First-principles data

We ran DFT (r2SCAN) on TaRu3 (space group Pm-3m) and found that its V/N is 14.5 Å3/atom.
When La3Rh4Ge4 (space group Immm) is calculated with DFT (r2SCAN), the V/N is 20.5 Å3/atom.
We ran r2SCAN+rVV10 on In5SnSb3Te (space group P1) and found that its V/N is 35.2 Å3/atom.
We ran r2SCAN+rVV10 on Ag3BiTe4 (space group P-1) and found that its V/N is 27.3 Å3/atom.
We ran hybrid DFT (HSE06) on Sn5W8O22 (space group P63/m) and found that its V/N is 13.9 Å3/atom.
We ran r2SCAN+rVV10 on LiMgAsO4 (space group Pnma) and found that its V/N is 10.6 Å3/atom.
We ran DFT (r2SCAN) on U2RuC2 (space group I4/mmm) and found that its V/N is 14.9 Å3/atom.
When TiRuGe (space group Ima2) is calculated with DFT (r2SCAN), the V/N is 14.8 Å3/atom.
We ran vdW-DF-cx on ZrMoO4 (space group C2/m) and found that its V/N is 11.4 Å3/atom.
When Ti2PdCu2 (space group Immm) (NM calculation) is calculated with DFT (r2SCAN), the V/N is 14.0 Å3/atom.
We ran HSEsol on In15BTe8S16 (space group Cm) and found that its V/N is 30.0 Å3/atom.
We ran DFT (r2SCAN) on V2PtC (space group P63/mmc) and found that its V/N is 11.7 Å3/atom.
We ran DFT (r2SCAN) on Tc2Si (space group I4/mmm) and found that its V/N is 13.2 Å3/atom.
When V2AlN (space group P6_3/mmc) is calculated with r2SCAN+rVV10, the V/N is 11.6 Å3/atom.
When Sb4AsTe7 (space group P-3m1) is calculated with r2SCAN+D4, the V/N is 31.7 Å3/atom.
We ran DFT (r2SCAN) on cubic double perovskite Ba2ZnReO6 and found that its V/N is 13.3 Å3/atom.
We ran DFT (PBEsol) on Tb16AlP15 (space group Im-3m) and found that its V/N is 22.4 Å3/atom.
When V3GeC (space group Cmcm) is calculated with DFT (PBEsol), the V/N is 11.7 Å3/atom.
When Sc2BiTe (space group Pbcm) is calculated with DFT (PBEsol), the V/N is 25.8 Å3/atom.
We ran r2SCAN+rVV10 on Zr2CuGe4 (space group Amm2) and found that its V/N is 17.3 Å3/atom.
We ran HSEsol on KCu2S3 (space group Cmcm) and found that its V/N is 20.4 Å3/atom.
When Mn2NbS6 (space group C2/m) is calculated with r2SCAN+U+rVV10, the V/N is 19.9 Å3/atom.
We ran r2SCAN+rVV10 on Bi2MgSnO6 (space group R3) and found that its V/N is 13.1 Å3/atom.
When inverse Heusler Mn2CoSi is calculated with DFT (r2SCAN), the V/N is 11.2 Å3/atom.
We ran DFT (r2SCAN) on Ti6Ga2N (space group P4/mmm) and found that its V/N is 14.8 Å3/atom.
When Ho3Pd8Bi4 (space group Fm-3m) is calculated with DFT (r2SCAN), the V/N is 20.2 Å3/atom.
We ran DFT (r2SCAN) on ErTaC2 (space group R-3m) and found that its V/N is 12.8 Å3/atom.
When ZrCo4Ga3 (space group P4/mmm) is calculated with DFT (r2SCAN), the V/N is 12.8 Å3/atom.
We ran DFT (r2SCAN) on NbWB2 (space group Amm2) and found that its V/N is 10.8 Å3/atom.
We ran r2SCAN+rVV10 on CeP (space group Fm-3m) and found that its V/N is 25.6 Å3/atom. Experiment gives it a volume of 25.63 Å³/atom (diffraction).
When Li3CoFe2O6 (space group C2/m) is calculated with DFT (r2SCAN), the V/N is 8.7 Å3/atom.
When BaSn2O5 (space group Cmce) is calculated with hybrid DFT (HSE06), the V/N is 14.5 Å3/atom.